Relaxed structures from a DFT study of Bi on Ga's site in GaP (F-43m)

They can include metastable forms and reference structures, such as a clean host or a free molecule. Learned potentials proposed many of the starting structures, and made any amorphous part.

A periodic cell (BiGa26P27, charge +2), relaxed in r2SCAN:
54
Lattice="-8.178 0 8.178 0 8.178 8.178 -8.178 8.178 0" pbc="T T T"
Ga -2.787 2.785 0.037
Ga -5.418 5.413 0.063
Ga -5.439 2.711 2.735
Ga -2.728 5.422 2.73
Ga -2.758 0.034 2.763
Ga -0.038 2.779 2.785
Ga -8.111 5.413 2.763
Ga -5.392 8.101 2.788
P -4.085 4.068 4.093
P -6.809 6.805 4.123
P -9.531 9.53 4.101
Ga -5.417 0.034 5.417
Ga -8.136 2.786 5.387
Ga -0.06 5.415 5.418
Ga -2.789 8.106 5.387
Ga -10.909 10.888 5.449
Ga -5.444 5.421 5.454
Ga -10.899 5.479 5.458
Ga -8.175 8.179 5.469
Ga -5.471 10.905 5.467
P -6.824 4.091 6.828
P -9.538 6.819 6.819
P -4.111 6.808 6.816
P -12.259 9.53 6.826
P -6.814 9.54 6.818
P -9.541 12.238 6.814
Ga -5.395 2.78 8.145
Ga -2.756 5.415 8.122
Bi -8.186 0.08 8.168
Ga -8.178 5.471 8.178
Ga -10.89 8.179 8.18
Ga -5.466 8.18 8.176
Ga -8.177 10.891 8.179
P -9.53 4.091 9.532
P -12.239 6.806 9.545
P -6.816 6.82 9.538
P -9.54 9.539 9.539
P -4.094 9.529 9.534
P -6.809 12.234 9.547
P -12.253 12.289 9.561
P -9.624 14.88 9.638
P -14.83 9.667 9.708
Ga -5.459 5.476 10.897
Ga -8.181 8.178 10.887
Ga -10.889 10.904 10.884
P -9.543 6.808 12.241
P -6.821 9.529 12.256
P -12.27 9.578 12.264
P -14.973 12.288 12.28
P -9.565 12.29 12.251
P -12.267 14.99 12.266
P -9.712 9.687 14.815
P -14.9 14.88 14.905
P -12.283 12.29 14.969

A periodic cell (BiGa26P27), relaxed in r2SCAN with forces of up to 0.12 eV/Å left:
54
Lattice="-8.178 0 8.178 0 8.178 8.178 -8.178 8.178 0" pbc="T T T"
Bi -8.021 7.97 0.158
Ga -0.037 2.774 2.749
P -4.117 4.109 4.062
P -6.851 6.827 4.058
P -9.575 9.554 4.072
Ga -2.748 2.752 5.431
Ga -5.484 5.469 5.422
Ga -8.208 8.191 5.432
Ga -5.457 10.89 5.447
Ga -2.715 8.141 5.465
P -6.828 4.101 6.801
P -9.561 6.816 6.796
P -4.112 6.8 6.809
P -6.838 9.538 6.804
P -12.284 9.556 6.784
P -9.562 12.292 6.798
Ga -5.43 2.777 8.143
Ga -10.924 8.192 8.15
Ga -2.797 5.41 8.175
Ga -8.195 5.464 8.163
Ga -5.474 8.174 8.165
Ga -8.202 10.918 8.155
Ga -2.72 10.876 8.197
P -9.556 4.099 9.529
P -12.298 6.825 9.506
P -6.826 6.807 9.533
P -9.553 9.54 9.52
P -4.128 9.545 9.535
P -12.28 12.24 9.54
P -6.853 12.312 9.503
P -14.821 9.776 9.711
P -9.85 14.815 9.767
Ga -5.467 5.437 10.891
Ga -10.934 5.468 10.873
Ga -13.6 8.192 10.934
Ga -8.193 8.176 10.885
Ga -10.91 10.891 10.902
Ga -5.491 10.944 10.865
Ga -8.238 13.594 10.94
Ga -2.824 8.201 10.952
P -9.548 6.799 12.246
P -6.821 9.547 12.23
P -12.233 9.521 12.303
P -14.998 12.239 12.256
P -9.546 12.211 12.303
P -12.282 14.968 12.255
Ga -5.406 8.204 13.535
Ga -8.184 5.41 13.563
Ga -8.16 10.878 13.636
Ga -10.916 13.615 13.618
P -14.764 14.813 14.687
P -9.554 9.543 14.98
P -12.229 12.208 14.986
Ga -13.59 13.59 16.295

A periodic cell (BiGa26P27, charge -2), relaxed in r2SCAN with forces of up to 0.13 eV/Å left:
54
Lattice="-8.178 0 8.178 0 8.178 8.178 -8.178 8.178 0" pbc="T T T"
Ga -5.474 2.791 2.715
Ga -8.19 5.536 2.748
Ga -2.782 0.149 2.833
P -4.085 4.138 4.081
P -6.795 6.876 4.058
P -9.497 9.631 4.076
Ga -2.705 2.765 5.444
Ga -5.48 5.497 5.448
Ga -8.171 8.214 5.424
Ga -8.171 2.677 5.521
Ga -13.6 8.203 5.455
P -6.791 4.089 6.811
P -9.525 6.834 6.789
P -4.097 6.851 6.786
P -12.261 9.585 6.799
P -6.786 9.568 6.793
P -9.513 12.292 6.782
Ga -2.638 5.593 8.13
Ga -10.891 8.217 8.144
Ga -8.162 10.928 8.143
Ga -10.862 2.745 8.162
Ga -8.151 5.475 8.155
Ga -5.431 8.206 8.175
Ga -13.629 10.907 8.225
Bi -8.546 15.575 8.358
P -9.522 4.124 9.533
P -6.782 6.826 9.539
P -12.265 6.851 9.507
P -15.026 9.552 9.454
P -9.519 9.566 9.524
P -4.092 9.609 9.544
P -12.234 12.269 9.451
P -6.831 12.329 9.511
P -10.296 14.461 10.331
Ga -8.1 2.745 10.833
Ga -13.653 8.267 10.838
Ga -10.893 5.505 10.882
Ga -8.149 8.208 10.894
Ga -10.895 10.952 10.887
Ga -13.55 13.628 10.872
P -12.24 9.543 12.234
P -14.95 12.258 12.207
P -9.511 6.837 12.262
P -6.791 9.563 12.276
P -9.467 12.19 12.316
P -12.276 15.017 12.304
Ga -10.886 8.221 13.632
Ga -13.59 10.92 13.591
Ga -16.298 13.602 13.56
Ga -10.866 13.62 13.583
P -14.856 14.907 14.838
P -12.219 12.252 14.978
P -9.524 9.507 15.051
Ga -13.577 13.624 16.303

A periodic cell (BiGa26P27, charge -2, atomic moments summing to 1 μB), relaxed in r2SCAN with forces of up to 0.11 eV/Å left:
54
Lattice="-8.178 0 8.178 0 8.178 8.178 -8.178 8.178 0" pbc="T T T"
Ga -5.446 2.764 2.694
Ga -8.175 5.483 2.701
Ga -2.76 0.108 2.755
P -4.068 4.129 4.067
P -6.801 6.852 4.053
P -9.507 9.598 4.064
Ga -2.695 2.766 5.444
Ga -5.446 5.497 5.436
Ga -8.165 8.204 5.422
P -6.785 4.095 6.788
P -9.525 6.83 6.784
P -4.055 6.848 6.794
P -12.252 9.566 6.776
P -6.788 9.565 6.79
P -9.505 12.31 6.796
Ga -10.852 2.742 8.115
Ga -8.145 5.471 8.147
Ga -10.891 8.211 8.143
Ga -2.716 5.475 8.165
Ga -5.42 8.202 8.163
Ga -13.632 10.876 8.166
Ga -8.156 10.931 8.157
Bi -8.597 15.773 8.629
P -9.515 4.112 9.517
P -12.258 6.846 9.508
P -6.78 6.83 9.528
P -14.987 9.565 9.492
P -9.519 9.56 9.522
P -4.065 9.599 9.507
P -12.289 12.216 9.48
P -6.794 12.307 9.506
P -10.344 14.368 10.314
Ga -8.114 2.745 10.857
Ga -10.877 5.499 10.875
Ga -13.633 8.244 10.856
Ga -8.142 8.21 10.892
Ga -10.893 10.933 10.897
Ga -13.571 13.632 10.883
P -14.971 12.284 12.239
P -9.508 6.845 12.259
P -12.247 9.54 12.25
P -6.772 9.562 12.256
P -9.47 12.215 12.293
P -12.286 15.028 12.292
Ga -10.854 8.243 13.634
Ga -13.596 10.933 13.599
Ga -8.158 10.874 13.636
Ga -10.879 13.629 13.576
Ga -16.286 13.665 13.612
Ga -13.624 16.343 13.631
P -14.941 15.022 14.94
P -9.486 9.557 14.992
P -12.235 12.283 14.975
Ga -13.613 13.665 16.285

A periodic cell (BiGa26P27, charge -4), relaxed in r2SCAN with forces of up to 0.10 eV/Å left:
54
Lattice="-8.178 0 8.178 0 8.178 8.178 -8.178 8.178 0" pbc="T T T"
Ga -2.623 0.157 2.614
P -6.798 6.846 4.033
P -4.072 4.13 4.075
P -9.49 9.609 4.055
Ga -5.452 5.529 5.45
Ga -8.152 8.19 5.399
Ga -10.871 10.92 5.442
P -6.766 4.08 6.784
P -9.519 6.824 6.774
P -4.026 6.853 6.786
P -6.775 9.549 6.781
P -12.259 9.556 6.775
P -9.513 12.277 6.79
Ga -8.126 5.463 8.134
Ga -10.892 8.203 8.139
Ga -8.14 10.923 8.148
Ga -5.388 8.193 8.156
Ga -13.608 10.857 8.203
Ga -10.792 13.752 8.2
Bi -8.778 15.649 8.764
P -15.029 9.534 9.428
P -9.507 4.115 9.509
P -12.267 6.839 9.505
P -6.762 6.826 9.526
P -9.51 9.549 9.52
P -4.049 9.619 9.487
P -12.259 12.242 9.459
P -6.783 12.271 9.517
P -10.606 14.339 10.507
Ga -13.659 8.27 10.831
Ga -16.265 10.911 10.835
Ga -8.232 13.761 10.765
Ga -10.875 5.498 10.876
Ga -8.127 8.205 10.9
Ga -10.885 10.949 10.888
Ga -5.439 10.918 10.873
Ga -13.538 13.645 10.903
P -12.235 9.538 12.234
P -14.971 12.285 12.239
P -9.5 6.841 12.268
P -6.76 9.55 12.274
P -9.444 12.256 12.25
P -12.305 15.075 12.314
Ga -10.899 13.644 13.544
Ga -13.586 10.928 13.588
Ga -8.175 10.883 13.605
Ga -16.277 13.655 13.648
Ga -10.823 8.277 13.65
Ga -13.666 16.283 13.695
P -9.419 9.55 15.012
P -12.235 12.287 14.969
P -15.027 15.047 15.03
Ga -10.827 10.915 16.257
Ga -13.646 13.652 16.276

A periodic cell (BiGa26P27, charge -3, atomic moments summing to 0.6 μB), relaxed in r2SCAN with forces of up to 0.11 eV/Å left:
54
Lattice="-8.178 0 8.178 0 8.178 8.178 -8.178 8.178 0" pbc="T T T"
Ga -5.448 2.768 2.689
Ga -8.203 5.57 2.655
Ga -2.795 0.165 2.802
P -6.794 6.86 4.047
P -4.074 4.136 4.071
P -9.495 9.622 4.062
Ga -2.693 2.763 5.442
Ga -5.457 5.516 5.445
Ga -8.161 8.203 5.409
Ga -13.643 8.177 5.475
P -6.779 4.09 6.789
P -9.521 6.831 6.779
P -4.053 6.855 6.787
P -12.258 9.572 6.783
P -6.782 9.562 6.785
P -9.518 12.289 6.789
Ga -10.826 2.734 8.101
Ga -8.136 5.469 8.142
Ga -10.895 8.209 8.141
Ga -8.148 10.931 8.145
Ga -2.642 5.576 8.185
Ga -5.407 8.202 8.161
Ga -13.628 10.883 8.208
Bi -8.621 15.496 8.597
P -15.035 9.534 9.431
P -9.516 4.121 9.516
P -12.27 6.846 9.504
P -6.773 6.831 9.529
P -9.514 9.559 9.515
P -4.062 9.618 9.504
P -12.249 12.247 9.459
P -6.796 12.294 9.513
P -10.465 14.427 10.457
Ga -8.092 2.737 10.822
Ga -13.66 8.274 10.833
Ga -10.882 5.509 10.876
Ga -8.141 8.21 10.896
Ga -10.886 10.944 10.89
Ga -13.554 13.63 10.879
P -12.235 9.54 12.235
P -14.968 12.271 12.222
P -9.506 6.844 12.266
P -6.777 9.568 12.261
P -9.447 12.227 12.267
P -12.306 15.024 12.32
Ga -13.587 10.926 13.586
Ga -8.182 10.875 13.647
Ga -16.291 13.634 13.606
Ga -10.868 13.623 13.563
Ga -10.841 8.266 13.655
P -14.942 14.988 14.936
P -9.438 9.525 15.038
P -12.222 12.268 14.971
Ga -13.609 13.635 16.285

A periodic cell (BiGa26P27, charge -1, atomic moments summing to 0.5 μB), relaxed in r2SCAN with forces of up to 0.18 eV/Å left:
54
Lattice="-8.178 0 8.178 0 8.178 8.178 -8.178 8.178 0" pbc="T T T"
Ga -5.465 2.797 2.715
Ga -2.781 0.126 2.804
Ga -8.184 5.432 2.791
P -4.074 4.138 4.084
P -6.812 6.843 4.069
P -9.517 9.611 4.094
Ga -5.383 0.035 5.414
Ga -8.174 8.205 5.436
Ga -8.157 2.699 5.496
Ga -2.701 2.786 5.466
Ga -5.464 5.481 5.45
P -6.801 4.095 6.816
P -9.53 6.828 6.794
P -4.087 6.834 6.81
P -12.25 9.58 6.803
P -6.8 9.568 6.803
P -9.504 12.332 6.808
Ga -13.568 5.459 8.129
Ga -10.878 2.757 8.174
Ga -8.16 5.476 8.165
Ga -2.754 5.457 8.166
Ga -10.889 8.207 8.153
Ga -5.44 8.204 8.177
Ga -13.652 10.885 8.19
Ga -8.168 10.934 8.162
Bi -8.449 15.781 8.274
P -9.523 4.118 9.538
P -12.26 6.848 9.521
P -6.789 6.829 9.54
P -15.014 9.566 9.509
P -9.524 9.562 9.53
P -4.098 9.602 9.54
P -12.29 12.215 9.496
P -6.819 12.335 9.509
P -10.121 14.552 10.132
Ga -8.136 2.745 10.868
Ga -10.883 5.504 10.889
Ga -13.653 8.229 10.861
Ga -8.149 8.211 10.897
Ga -10.905 10.916 10.901
Ga -13.576 13.631 10.88
P -12.26 9.526 12.249
P -14.963 12.259 12.224
P -9.514 6.847 12.266
P -6.784 9.568 12.266
P -9.501 12.186 12.319
P -12.255 15.019 12.27
Ga -8.117 5.457 13.569
Ga -10.893 8.205 13.635
Ga -13.605 10.915 13.604
Ga -10.879 13.627 13.591
P -14.79 14.911 14.797
P -9.561 9.574 14.995
P -12.229 12.254 14.979

A periodic cell (BiGa26P27, charge +1, atomic moments summing to 0.5 μB), relaxed in r2SCAN with forces of up to 0.12 eV/Å left:
54
Lattice="-8.178 0 8.178 0 8.178 8.178 -8.178 8.178 0" pbc="T T T"
Ga -2.772 2.773 0.033
Ga -5.418 5.419 0.025
Ga -5.451 2.727 2.725
Ga -2.731 5.444 2.73
Ga -2.774 0.024 2.775
Ga -0.033 2.773 2.773
Ga -8.149 5.419 2.76
Ga -5.415 8.137 2.763
P -4.087 4.081 4.09
P -6.816 6.811 4.101
P -9.54 9.536 4.099
Ga -5.404 0.024 5.403
Ga -8.142 2.772 5.406
Ga -5.446 5.444 5.448
Ga -0.027 5.416 5.416
Ga -2.764 8.135 5.414
Ga -10.897 5.459 5.457
Ga -8.178 8.18 5.461
Ga -10.903 10.904 5.454
Ga -5.459 10.898 5.459
P -6.815 4.1 6.819
P -9.54 6.816 6.816
P -4.098 6.81 6.82
P -12.259 9.537 6.816
P -6.816 9.539 6.818
P -9.538 12.261 6.819
Ga -5.404 2.774 8.148
Bi -8.176 0.018 8.18
Ga -2.762 5.416 8.155
Ga -8.178 5.465 8.178
Ga -10.896 8.18 8.178
Ga -5.46 8.18 8.178
Ga -8.178 10.899 8.178
P -9.538 4.099 9.54
P -12.257 6.811 9.538
P -6.814 6.816 9.541
P -9.539 9.539 9.54
P -4.096 9.537 9.542
P -6.815 12.262 9.539
P -12.262 12.269 9.556
P -14.834 9.709 9.701
P -9.696 14.858 9.695
Ga -5.459 5.459 10.898
Ga -8.178 8.18 10.895
Ga -10.897 10.898 10.898
P -9.537 6.811 12.256
P -12.266 9.547 12.268
P -6.813 9.536 12.258
P -14.98 12.269 12.272
P -9.55 12.269 12.263
P -12.266 14.975 12.268
P -9.698 9.704 14.834
P -14.841 14.858 14.836
P -12.271 12.27 14.981

A periodic cell (BiGa26P27), relaxed in r2SCAN with forces of up to 0.32 eV/Å left:
54
Lattice="-8.178 0 8.178 0 8.178 8.178 -8.178 8.178 0" pbc="T T T"
Ga -2.732 2.729 0.016
Ga -5.465 2.764 2.707
Ga -0.022 2.753 2.747
Ga -2.804 0.026 2.795
P -4.092 4.103 4.085
P -6.831 6.822 4.079
P -9.556 9.549 4.101
Ga -5.385 0.027 5.38
Ga -8.159 2.726 5.441
Ga -5.459 5.468 5.441
Ga -2.727 8.161 5.448
Ga -2.719 2.755 5.458
Ga -10.903 5.45 5.452
Ga -8.184 8.188 5.454
Ga -5.454 10.895 5.452
P -6.814 4.103 6.807
P -9.543 6.818 6.812
P -4.095 6.814 6.821
P -6.821 9.546 6.823
P -12.252 9.554 6.803
P -9.535 12.299 6.823
Ga -5.428 2.759 8.155
Ga -2.776 5.423 8.19
Ga -8.18 5.462 8.175
Ga -10.901 8.188 8.171
Ga -5.456 8.186 8.183
Ga -8.179 10.925 8.18
Bi -8.114 16.203 8.244
P -9.545 4.101 9.541
P -12.275 6.824 9.527
P -6.812 6.814 9.544
P -9.536 9.546 9.536
P -4.104 9.553 9.549
P -12.281 12.246 9.545
P -6.829 12.315 9.525
P -14.836 9.75 9.692
P -9.818 14.825 9.794
Ga -5.457 5.449 10.903
Ga -10.913 5.466 10.895
Ga -13.616 8.184 10.92
Ga -8.172 8.188 10.898
Ga -10.902 10.899 10.903
Ga -8.213 13.602 10.951
P -6.803 9.553 12.248
P -9.533 6.814 12.256
P -12.254 9.53 12.278
P -14.993 12.241 12.254
P -9.544 12.23 12.296
P -12.272 14.972 12.267
Ga -8.168 5.425 13.582
P -14.744 14.827 14.725
P -9.608 9.624 14.921
P -12.238 12.229 14.987
Ga -13.577 13.6 16.323

A periodic cell (BiGa26P27, charge -1, atomic moments summing to 0.5 μB), relaxed in r2SCAN with forces of up to 0.19 eV/Å left:
54
Lattice="-8.178 0 8.178 0 8.178 8.178 -8.178 8.178 0" pbc="T T T"
Ga -2.753 2.801 0.052
Ga -5.434 2.726 2.718
Ga -8.153 5.468 2.687
Ga -10.909 8.155 2.771
P -4.066 4.09 4.085
P -6.798 6.806 4.068
P -9.516 9.532 4.088
Ga -8.092 2.801 5.389
Ga -13.562 8.158 5.427
Ga -8.161 8.156 5.446
Ga -5.436 5.46 5.45
Ga -2.674 8.139 5.471
Ga -10.874 10.908 5.455
P -6.76 4.077 6.821
P -9.52 6.779 6.809
P -4.087 6.797 6.828
P -12.239 9.534 6.814
P -6.798 9.528 6.809
P -9.517 12.29 6.811
Ga -8.153 5.424 8.173
Ga -10.882 8.157 8.169
Ga -5.442 8.168 8.181
Ga -13.624 10.859 8.21
Ga -8.167 10.904 8.164
Ga -10.927 13.597 8.201
P -12.259 6.804 9.53
P -6.78 6.783 9.542
P -14.977 9.507 9.526
P -9.517 9.527 9.532
P -12.256 12.21 9.541
P -6.802 12.273 9.526
P -9.506 4.08 9.568
P -4.067 9.526 9.557
P -9.637 14.922 9.625
Ga -10.88 5.461 10.896
Ga -13.635 8.174 10.872
Ga -8.145 8.163 10.882
Ga -16.297 10.859 10.882
Ga -10.889 10.866 10.927
Ga -13.6 13.586 10.905
P -9.496 6.798 12.242
P -12.273 9.457 12.237
P -9.481 12.291 12.188
P -6.77 9.522 12.258
P -14.967 12.215 12.253
P -12.237 14.954 12.275
Ga -13.582 10.869 13.618
Ga -16.302 13.608 13.587
Ga -10.873 13.562 13.629
P -10.117 10.276 14.382
P -14.887 14.934 14.885
P -12.312 12.293 15.019
Bi -8.662 8.265 15.865
Ga -13.641 13.645 16.347

A periodic cell (BiGa26P27, charge -1, atomic moments summing to 0.5 μB), relaxed in r2SCAN with forces of up to 0.17 eV/Å left:
54
Lattice="-8.178 0 8.178 0 8.178 8.178 -8.178 8.178 0" pbc="T T T"
Bi -7.837 7.652 0.314
P -4.127 4.127 4.054
P -6.855 6.832 4.073
P -9.586 9.571 4.069
Ga -2.753 2.78 5.429
Ga -5.489 5.484 5.435
Ga -8.216 8.202 5.429
P -6.834 4.102 6.795
P -9.569 6.825 6.789
P -4.114 6.825 6.808
P -12.288 9.571 6.774
P -6.849 9.554 6.801
P -9.566 12.323 6.798
Ga -5.455 2.771 8.145
Ga -10.928 8.2 8.143
Ga -2.817 5.432 8.182
Ga -8.201 5.465 8.158
Ga -5.477 8.195 8.166
Ga -8.206 10.935 8.152
P -9.563 4.1 9.523
P -12.284 6.828 9.503
P -6.833 6.819 9.526
P -9.557 9.553 9.511
P -4.13 9.574 9.525
P -12.297 12.234 9.538
P -6.859 12.329 9.498
P -14.865 9.725 9.666
P -9.888 14.793 9.815
Ga -8.215 2.764 10.897
Ga -5.473 5.445 10.887
Ga -10.921 5.481 10.87
Ga -13.616 8.188 10.919
Ga -8.193 8.193 10.883
Ga -2.837 8.229 10.938
Ga -10.919 10.894 10.907
Ga -5.508 10.954 10.853
Ga -8.243 13.599 10.955
P -9.551 6.823 12.247
P -6.838 9.575 12.232
P -15.002 12.229 12.236
P -12.29 14.988 12.244
P -12.239 9.517 12.296
P -9.556 12.203 12.311
Ga -8.182 5.425 13.542
Ga -5.417 8.233 13.517
Ga -13.631 10.894 13.617
Ga -10.929 13.614 13.607
Ga -10.86 8.195 13.678
Ga -8.214 10.861 13.675
P -14.695 14.765 14.624
P -12.221 12.198 14.98
P -9.47 9.481 15.072
Ga -10.866 10.857 16.325
Ga -13.575 13.591 16.293

A periodic cell (BiGa26P27, charge -2), relaxed in r2SCAN:
54
Lattice="-8.178 0 8.178 0 8.178 8.178 -8.178 8.178 0" pbc="T T T"
Ga -5.563 5.588 0.026
Ga -2.786 2.894 0.107
Ga -8.127 5.589 2.596
Ga -5.436 2.75 2.716
Ga -10.92 8.152 2.783
P -4.062 4.106 4.089
P -6.769 6.843 4.069
P -9.512 9.539 4.093
Ga -8.041 2.894 5.362
Ga -13.558 8.152 5.427
Ga -5.425 5.48 5.463
Ga -8.166 8.152 5.453
Ga -10.876 10.912 5.461
Ga -5.405 10.898 5.492
P -6.711 4.094 6.844
P -9.497 6.757 6.828
P -4.1 6.823 6.817
P -12.238 9.538 6.827
P -6.812 9.53 6.822
P -9.526 12.314 6.809
Ga -8.133 5.411 8.194
Ga -2.753 5.47 8.198
Ga -10.873 8.145 8.165
Ga -5.445 8.166 8.187
Ga -8.173 10.926 8.165
Ga -13.599 10.869 8.262
P -9.514 9.527 9.525
P -6.812 12.309 9.522
P -9.604 15.061 9.51
P -9.486 4.095 9.619
P -12.261 6.841 9.559
P -6.765 6.785 9.565
P -14.916 9.5 9.591
P -4.078 9.539 9.567
P -12.224 12.248 9.566
Ga -10.867 5.485 10.905
Ga -8.145 8.163 10.886
Ga -16.252 10.867 10.908
Ga -10.844 10.896 10.934
Ga -13.537 8.251 10.969
Ga -13.567 13.621 10.951
P -9.402 12.371 12.069
P -9.514 6.825 12.235
P -6.762 9.536 12.253
P -14.952 12.246 12.289
P -12.166 9.507 12.35
P -12.165 14.907 12.357
Ga -8.137 5.469 13.583
Ga -10.762 13.359 13.748
Ga -10.734 8.231 13.777
P -10.142 10.816 14.361
P -15.012 15.064 14.919
P -12.44 12.372 15.107
Bi -8.76 8.57 15.77

A periodic cell (BiGa26P27, charge -2), relaxed in r2SCAN with forces of up to 0.14 eV/Å left:
54
Lattice="-8.178 0 8.178 0 8.178 8.178 -8.178 8.178 0" pbc="T T T"
Ga -2.758 5.46 2.732
Ga -5.469 8.169 2.778
Ga -8.282 10.907 2.844
P -4.114 4.076 4.095
P -6.86 6.782 4.061
P -9.62 9.473 4.085
Ga -8.203 8.15 5.432
Ga -10.901 10.883 5.447
Ga -5.448 10.853 5.414
Ga -5.479 5.475 5.452
Ga -2.679 8.132 5.536
Ga -8.191 13.609 5.498
P -6.837 4.1 6.783
P -9.562 6.762 6.802
P -4.082 6.771 6.843
P -12.239 9.499 6.755
P -6.831 9.505 6.802
P -9.567 12.259 6.829
Ga -5.577 2.58 8.079
Ga -10.905 8.153 8.146
Ga -8.195 5.419 8.181
Ga -5.473 8.136 8.174
Ga -8.19 10.886 8.164
Ga -2.747 10.864 8.197
Ga -5.429 13.565 8.159
Bi -15.644 8.657 8.275
Ga -10.911 13.588 8.262
P -12.294 6.81 9.522
P -9.544 9.503 9.535
P -12.297 12.171 9.457
P -6.837 12.256 9.538
P -9.581 14.996 9.486
P -9.576 4.07 9.568
P -6.827 6.765 9.556
P -4.116 9.499 9.553
P -14.413 10.259 10.345
Ga -8.272 13.654 10.845
Ga -8.181 8.152 10.92
Ga -10.938 10.871 10.89
Ga -5.482 10.878 10.906
Ga -13.64 13.507 10.875
Ga -10.925 16.236 10.855
P -9.541 12.23 12.232
P -12.278 14.913 12.212
P -9.538 6.783 12.296
P -12.169 9.448 12.339
P -6.818 9.51 12.295
P -15.041 12.277 12.336
Ga -8.215 10.898 13.631
Ga -10.916 13.573 13.597
Ga -13.588 16.275 13.583
P -14.88 14.863 14.899
P -9.559 9.563 15.015
P -12.257 12.207 14.993

A periodic cell (BiGa26P27, charge -1, atomic moments summing to 0.5 μB), relaxed in r2SCAN with forces of up to 0.20 eV/Å left:
54
Lattice="-8.178 0 8.178 0 8.178 8.178 -8.178 8.178 0" pbc="T T T"
Ga -5.477 2.806 2.7
Ga -2.807 0.108 2.795
Ga -8.217 5.431 2.801
P -4.093 4.147 4.082
P -6.837 6.839 4.085
P -9.549 9.605 4.098
Ga -5.368 0.085 5.364
Ga -8.196 8.213 5.446
Ga -8.182 2.708 5.494
Ga -2.711 2.809 5.466
Ga -5.47 5.493 5.454
P -6.815 4.105 6.81
P -9.541 6.832 6.807
P -4.096 6.834 6.827
P -12.252 9.595 6.8
P -6.823 9.566 6.816
P -9.525 12.36 6.827
Ga -13.556 5.437 8.122
Ga -10.859 2.72 8.167
Ga -5.482 2.728 8.175
Ga -2.812 5.433 8.208
Ga -8.178 5.47 8.173
Ga -10.903 8.211 8.156
Ga -5.455 8.209 8.187
Ga -8.182 10.948 8.167
Bi -8.154 15.749 8.295
P -9.542 4.111 9.54
P -12.269 6.84 9.513
P -6.81 6.83 9.539
P -9.532 9.566 9.527
P -4.107 9.602 9.541
P -12.316 12.211 9.543
P -6.835 12.352 9.512
P -14.979 9.586 9.557
P -9.98 14.715 9.963
Ga -8.168 2.747 10.879
Ga -10.898 5.499 10.887
Ga -5.44 5.461 10.902
Ga -13.638 8.198 10.893
Ga -8.162 8.21 10.896
Ga -10.907 10.906 10.911
P -6.804 9.591 12.249
P -14.976 12.23 12.228
P -9.52 6.837 12.262
P -12.254 9.523 12.272
P -9.539 12.206 12.322
P -12.26 15.015 12.259
Ga -8.131 5.446 13.556
Ga -13.615 10.904 13.62
Ga -10.905 13.635 13.617
Ga -10.878 8.191 13.655
P -14.649 14.811 14.642
P -9.511 9.527 15.025
P -12.212 12.216 14.984

A periodic cell (BiGa63P64, charge +2), relaxed in r2SCAN:
128
Lattice="-10.904 0 10.904 0 10.904 10.904 -10.904 10.904 0" pbc="T T T"
Ga -2.787 2.785 0.036
Ga -5.455 5.454 0.014
Ga -8.122 8.118 0.052
Ga -5.455 2.727 2.732
Ga -8.164 5.437 2.739
Ga -2.729 5.453 2.731
Ga -5.438 8.162 2.737
Ga -2.776 0.031 2.778
Ga -0.036 2.783 2.788
Ga -10.849 8.118 2.783
Ga -8.113 10.844 2.792
P -4.087 4.085 4.088
P -6.81 6.809 4.093
P -9.535 9.533 4.112
P -12.264 12.262 4.099
Ga -8.17 2.728 5.447
Ga -10.89 5.454 5.448
Ga -2.735 8.163 5.44
Ga -5.451 0.008 5.452
Ga -2.733 2.728 5.457
Ga -5.451 5.445 5.453
Ga -0.012 5.454 5.455
Ga -13.627 8.181 5.463
Ga -8.165 8.161 5.467
Ga -10.902 10.904 5.465
Ga -5.452 10.886 5.451
Ga -8.181 13.627 5.465
P -6.816 4.085 6.816
P -9.541 6.812 6.821
P -4.091 6.81 6.813
P -12.264 9.543 6.817
P -6.815 9.538 6.819
P -14.991 12.265 6.816
P -9.541 12.265 6.82
P -12.268 14.988 6.814
Ga -8.126 0.031 8.127
Ga -10.865 2.785 8.114
Ga -0.048 8.119 8.123
Ga -2.791 10.847 8.112
Ga -5.448 2.728 8.171
Ga -2.737 5.439 8.167
Ga -13.627 5.465 8.18
Ga -8.173 5.454 8.174
Ga -16.345 8.182 8.181
Ga -10.902 8.18 8.18
Ga -5.462 8.164 8.17
Ga -13.628 10.905 8.18
Ga -8.18 10.9 8.181
Ga -10.907 13.628 8.18
Ga -5.465 13.628 8.18
Ga -8.181 16.345 8.181
P -9.542 4.093 9.544
P -12.264 6.816 9.543
P -6.819 6.813 9.542
P -14.99 9.543 9.544
P -9.541 9.54 9.542
P -4.105 9.534 9.54
P -17.711 12.262 9.543
P -12.266 12.265 9.541
P -6.818 12.265 9.542
P -14.994 14.988 9.539
P -9.542 14.988 9.542
P -12.27 17.697 9.538
Bi -10.906 0.023 10.901
Ga -8.117 2.782 10.869
Ga -10.904 5.462 10.904
Ga -5.448 5.454 10.891
Ga -2.778 8.119 10.857
Ga -13.628 8.18 10.905
Ga -8.18 8.18 10.902
Ga -16.343 10.904 10.905
Ga -10.904 10.904 10.904
Ga -5.464 10.905 10.902
Ga -13.628 13.628 10.901
Ga -8.18 13.628 10.907
Ga -10.903 16.341 10.904
P -12.264 4.093 12.265
P -14.987 6.812 12.267
P -9.543 6.816 12.264
P -17.698 9.533 12.271
P -12.266 9.54 12.266
P -6.816 9.543 12.264
P -14.988 12.265 12.266
P -9.541 12.265 12.267
P -4.095 12.262 12.265
P -17.699 15.011 12.28
P -12.265 14.988 12.266
P -6.813 14.986 12.268
P -15.002 17.708 12.277
P -9.535 17.695 12.272
P -20.299 12.389 12.414
P -12.376 20.311 12.386
Ga -8.18 5.465 13.627
Ga -10.905 8.18 13.627
Ga -5.463 8.181 13.627
Ga -13.628 10.9 13.628
Ga -8.179 10.905 13.628
Ga -16.343 13.627 13.627
Ga -10.9 13.628 13.628
Ga -13.626 16.345 13.626
P -12.266 6.813 14.989
P -14.99 9.537 14.991
P -9.543 9.542 14.99
P -17.703 12.278 15.008
P -12.266 12.265 14.989
P -6.815 12.265 14.991
P -20.431 15.01 15.012
P -14.993 14.993 14.993
P -9.539 14.987 14.994
P -17.718 17.718 14.994
P -12.276 17.708 15.002
P -15.005 20.433 15.005
Ga -8.181 8.182 16.345
Ga -10.905 10.904 16.342
Ga -13.627 13.627 16.343
Ga -16.355 16.357 16.356
P -12.269 9.534 17.7
P -15.01 12.279 17.702
P -9.542 12.262 17.709
P -17.719 14.994 17.719
P -12.28 15.012 17.699
P -20.434 17.708 17.709
P -14.993 17.719 17.718
P -17.706 20.434 17.706
P -12.415 12.397 20.294
P -20.328 20.311 20.332
P -15.013 15.012 20.432
P -17.709 17.708 20.435
